First-principles data

With r2SCAN, we obtain for Nb$_3$KO$_8$ (P2$_1$/m) a calculated width of the largest electronic gap close to E$_F$ of 3.111 eV and a calculated electronic gap between occupied and empty levels of 3.111 eV. Measurements on Nb3KO8 (Cmcm) find an optical gap of 3.06 eV (solid-state synthesis, photocatalyst powder).
With DD-RSH-CAM, we obtain for K on the Rb site in α-RbN3 (1/8 substitution) a calculated width of the largest electronic gap close to E$_F$ of 7.779 eV and a calculated electronic gap between occupied and empty levels of 7.779 eV.
Calculations on BrCl (Cmcm) with r2SCANh yield a calculated width of the largest electronic gap close to E$_F$ of 2.746 eV and a calculated electronic gap between occupied and empty levels of 2.746 eV.
Calculations on Rb$_3$FrTe$_2$ (P$\bar{4}$m2) with r2SCAN yield a calculated width of the largest electronic gap close to E$_F$ of 1.968 eV and a calculated electronic gap between occupied and empty levels of 1.968 eV.
Calculations on $\mathrm{Cd_{Ge}}$ in Ge$_2$As$_2$Te$_5$ (P$\bar{3}$m1) (with 25% cadmium) with TPSS yield a calculated width of the largest electronic gap close to E$_F$ of 0.257 eV and a calculated electronic gap between occupied and empty levels of 0.257 eV.
With PBEsol+D3, we obtain for Bi$_2$O$_2$Se (I4/mmm) a calculated width of the largest electronic gap close to E$_F$ of 0.342 eV and a calculated electronic gap between occupied and empty levels of 0.342 eV.
Calculations on $\mathrm{Vac_{N}}^{0}$ (site 1 of 5) in AlIn$_4$N$_5$ (Cm) (supercell size: 30 atoms) with PBEsol yield a calculated width of the largest electronic gap close to E$_F$ of 1.291 eV and a calculated electronic gap between occupied and empty levels of 0.000 eV.
Calculations on LiKS (P6$_3$/mmc) with HSE06 yield a calculated width of the largest electronic gap close to E$_F$ of 3.828 eV and a calculated electronic gap between occupied and empty levels of 3.828 eV.
With DD-RSH-CAM, we obtain for Al$_3$AsSb$_2$ (P6$_3$mc) a calculated width of the largest electronic gap close to E$_F$ of 0.996 eV and a calculated electronic gap between occupied and empty levels of 0.996 eV.
Calculations on AgHgSI (Pmma) with HSE06 yield a calculated width of the largest electronic gap close to E$_F$ of 2.284 eV and a calculated electronic gap between occupied and empty levels of 2.284 eV.
Calculations on a neutral Cd vacancy in RaCd2P2 (I4/mmm) (25-atom cell) with HSE06 yield a calculated width of the largest electronic gap close to E$_F$ of 1.049 eV and a calculated electronic gap between occupied and empty levels of 0.000 eV.
Calculations on $\mathrm{Vac_{B}}^{0}$ in BSiPN$_4$ (R3) (supercell size: 56 atoms) with r2SCAN yield a calculated width of the largest electronic gap close to E$_F$ of 3.845 eV and a calculated electronic gap between occupied and empty levels of 0.136 eV.
With PBE0, we obtain for MgCd6SeTe6 (R3m) a calculated width of the largest electronic gap close to E$_F$ of 2.240 eV and a calculated electronic gap between occupied and empty levels of 2.240 eV.
With HSE06, we obtain for $\mathrm{P_{As}}^{0}$ (site 4 of 5) in Al$_7$InPAs$_7$ (Cm) (supercell size: 32 atoms) a calculated width of the largest electronic gap close to E$_F$ of 2.010 eV and a calculated electronic gap between occupied and empty levels of 2.010 eV.
Calculations on a neutral Ag-on-As antisite in CaAgAsO4 (I-4) (28-atom cell) with HSE06 yield a calculated width of the largest electronic gap close to E$_F$ of 1.980 eV and a calculated electronic gap between occupied and empty levels of 0.871 eV.
With WC, we obtain for $\mathrm{Y_{La}}$ in Cu$_3$LaS$_3$ (R$\bar{3}$) (1/4 substitution) a calculated width of the largest electronic gap close to E$_F$ of 1.304 eV and a calculated electronic gap between occupied and empty levels of 1.304 eV.
Calculations on $\mathrm{Co_{Sc}}$ in Sc$_2$S$_3$ (R$\bar{3}$c) (1/16 substitution) with DD-r2SCANH yield a calculated width of the largest electronic gap close to E$_F$ of 2.041 eV and a calculated electronic gap between occupied and empty levels of 2.041 eV. Measurements on undoped Sc2S3 (Fddd) find a band gap of 2.8 eV.
With PBEsol, we obtain for $\mathrm{As_{O}}$ (site 3 of 3) in MoInO$_4$F (C2/m) (1/16 substitution) (remark: doubtful) a calculated width of the largest electronic gap close to E$_F$ of 1.035 eV.
With HSE12, we obtain for $\mathrm{Sn_{Si}}$ (site 2 of 2) in HfSiC$_2$ (P6$_3$mc) (1/12 substitution) a calculated width of the largest electronic gap close to E$_F$ of 1.890 eV and a calculated electronic gap between occupied and empty levels of 1.890 eV.
With HSE06, we obtain for $\mathrm{Hg_{Cd}}$ in Zn$_3$CdSTe$_3$ (Pm) (1/4 substitution) a calculated width of the largest electronic gap close to E$_F$ of 1.547 eV and a calculated electronic gap between occupied and empty levels of 1.547 eV.
Calculations on P substituting for N (4-fold site) in NaHCN2 (Pbcm) (12.5% P) with HSE06 yield a calculated width of the largest electronic gap close to E$_F$ of 3.987 eV and a calculated electronic gap between occupied and empty levels of 3.987 eV.
With B3LYP, we obtain for $\mathrm{Zr_{Ga}}$ (site 1 of 3) in Ga$_7$Te$_{10}$ (R32) (1/14 substitution) (remark: doubtful) a calculated width of the largest electronic gap close to E$_F$ of 1.236 eV and a calculated electronic gap between occupied and empty levels of 1.236 eV.
Calculations on $\mathrm{Br_{I}}$ in Sr$_2$OI$_2$ (Ibam) (1/12 substitution) with CAM-B3LYP yield a calculated width of the largest electronic gap close to E$_F$ of 7.231 eV and a calculated electronic gap between occupied and empty levels of 7.231 eV.
Calculations on $\mathrm{Si_{N}}$ (next to 2 Sc and 3 Y) in Sc$_2$YN$_3$ (Cmcm) (1/18 substitution) with RS-DDH yield a calculated width of the largest electronic gap close to E$_F$ of 1.100 eV, a calculated electronic gap between occupied and empty levels of 1.100 eV, a net spin magnetic moment per cell of 1 Bohr magnetons and a largest local spin magnetic moment μ$_{spin}$ of 0.350 Bohr magnetons.
With PBEsol, we obtain for AlGa$_2$B$_2$P$_5$ (Cm) a calculated width of the largest electronic gap close to E$_F$ of 0.585 eV and a calculated electronic gap between occupied and empty levels of 0.585 eV.
With HSE06, we obtain for $\mathrm{Y_{V}}$ in alpha-V$_2$O$_5$ (1/8 substitution) (remark: doubtful: it relaxed to a cell whose proportions differ from the given one's by over 8%) a calculated width of the largest electronic gap close to E$_F$ of 3.214 eV, a calculated electronic gap between occupied and empty levels of 3.214 eV, a net spin magnetic moment per cell of 2 Bohr magnetons and a largest local spin magnetic moment μ$_{spin}$ of 1.472 Bohr magnetons. In experiments on undoped V2O5 (orthorhombic alpha-V2O5, Pmmn), the optical gap is 2.47 eV (powder, UV-Vis absorption).
Calculations on $\mathrm{Vac_{N}}^{0}$ (next to 4 Ga) in AlGa$_5$N$_6$ (C222) (supercell size: 24 atoms) with HSE06 yield a calculated width of the largest electronic gap close to E$_F$ of 2.382 eV and a calculated electronic gap between occupied and empty levels of 0.000 eV.
Calculations on Ga$_5$In$_3$P$_7$As (Pmm2) with PBEsol yield a calculated width of the largest electronic gap close to E$_F$ of 0.841 eV and a calculated electronic gap between occupied and empty levels of 0.841 eV.
With vdW-DF-C09, we obtain for a neutral Mn vacancy in MnCl4 (C2/c) (30-atom cell) a calculated width of the largest electronic gap close to E$_F$ of 0.733 eV and a calculated electronic gap between occupied and empty levels of 0.000 eV.
Calculations on $\mathrm{Ag_{Sr}}$ in scheelite-type MoSrO$_4$ (1/4 substitution) with LDA yield a calculated width of the largest electronic gap close to E$_F$ of 2.960 eV and a calculated electronic gap between occupied and empty levels of 0.103 eV.
Calculations on $\mathrm{Ge_{Cl}}^{0}$ (site 2 of 2) in PbLi$_2$GeCl$_6$ (R3) (supercell size: 40 atoms) with DD-r2SCANH (remark: doubtful) yield a calculated width of the largest electronic gap close to E$_F$ of 2.977 eV.
With BEEF-vdW, we obtain for P substituting for Te in MgTe (F-43m) (1 in 16) a calculated width of the largest electronic gap close to E$_F$ of 2.514 eV and a calculated electronic gap between occupied and empty levels of 0.000 eV. Measurements on undoped MgTe (F-43m) find a band gap of 3.5 eV (quoted in the Experimental column of Table 1).